compound  symmetry  system  method  remark  result  experiment
calcium bismuth iodide Ca2BiI  R-3m, no. 166  -  vdW-DF-cx  doubtful: it includes the strain energy of another functional's geometry  formation energy -1.4 eV per atom  -
TbY2AuZn2 intermetallic  P-3m1, no. 164  -  DFT-r2SCAN  -  volume 23 Å³ per atom  -
MnFe2Al3  P4/mmm  -  TM  -  net magnetic moment 0.5 μB per atom  -
lithium scandium rhodium phosphide LiScRhP  F-43m, no. 216  -  PET-MAD-S 1.6 (machine-learned potential)  -  bulk modulus 128 GPa  -
Ti2RhPtGa2 intermetallic  P-6m2, no. 187  +0.8% biaxial strain in the (0001) plane  DFT-r2SCAN  -  strain normal to the (0001) plane -0.735 %  -
α-molybdenum ditelluride  -  at 3 GPa  r²SCAN+rVV10  -  lowest optical phonon at the zone centre (negative if imaginary) 32.80 cm⁻¹; mean lattice thermal conductivity at 300 K 19.39 W/(m K); lattice thermal conductivity across the c axis at 300 K 26.03 W/(m K); lattice thermal conductivity along the c axis at 300 K 6.115 W/(m K); mean lattice thermal conductivity at 300 K with a single isotope of each element 20.97 W/(m K)  MoTe2 (P63/mmc) at ambient pressure: thermal conductivity 2.5 W/(m K) (single crystal, along c, 300 K, TDTR), thermal conductivity 19 W/(m K) (single crystal, in the basal plane, 300 K, beam-offset TDTR)
lithium lead iridium hydride LiPbIrH6  F-43m, no. 216  -  r²SCAN+rVV10  -  mean electron effective mass 0.47 electron masses  -
ordered Al2Se1.5S1.5  Cm, no. 8  -  PET-OMAD-S+D3(BJ) (machine-learned potential)  -  lowest optical phonon at the zone centre (negative if imaginary) 53.69 cm⁻¹  -
rubidium chromium sulfide RbCrS2  R3m, no. 160  -2% biaxial strain in the (10-10) plane  PBEsol+SOC  -  calculated band gap 1.0 eV  -
MoSi2-type Au2Al  I4/mmm  -  DFT-PBEsol  -  formation energy -0.4 eV per atom  Au2Al (γ): formation enthalpy -104.7 kJ/mol
SrInGeH  P3m1, no. 156  on the lattice of SrInSnH  B3PW91  doubtful  calculated smallest direct gap 0.848 eV  -
In4CN2O  I-42m, no. 121  -  PET-OMAD-S (machine-learned potential)  metallic, and in good metals electrons carry most of the heat; the lattice part leaves out scattering by electrons, so may be too high  mean lattice thermal conductivity at 300 K 42.03 W/(m K); lattice thermal conductivity across the c axis at 300 K 42.80 W/(m K); lattice thermal conductivity along the c axis at 300 K 40.50 W/(m K); mean lattice thermal conductivity at 300 K with a single isotope of each element 42.26 W/(m K)  -
GaSb2BP4  Pm  -  rev-vdW-DF2  doubtful  mean electron effective mass 0.34 electron masses  -
ordered CuGa0.25Al0.75  P4/mmm, no. 123  -  MS1  -  calculated band gap 0.0 eV  -
barium hafnium titanium oxide Ba3HfTi2O9  P-3m1, no. 164  -  DFT-HSE06  -  calculated band gap 3.7 eV  -
TaSi2 (tantalum disilicide)  Fddd, no. 70  +6.75% shear strain between [100] and [001]  HISS  -  lowest optical phonon at the zone centre (negative if imaginary) 152.6 cm⁻¹  -